PdPt4 (C2/m) (at 8 GPa) was studied in OFR2, where its volume equals 14.6 Å³/atom.

dicobalt carbide (Co2C) (No. 58) (-2.25% uniaxial strain parallel to [100]) was studied in PET-OMAD-S (machine-learned potential), where its volume equals 8.7 Å³/atom. When unstrained Co2C (Pnnm) is measured, the volume is 9.38 Å³/atom (diffraction).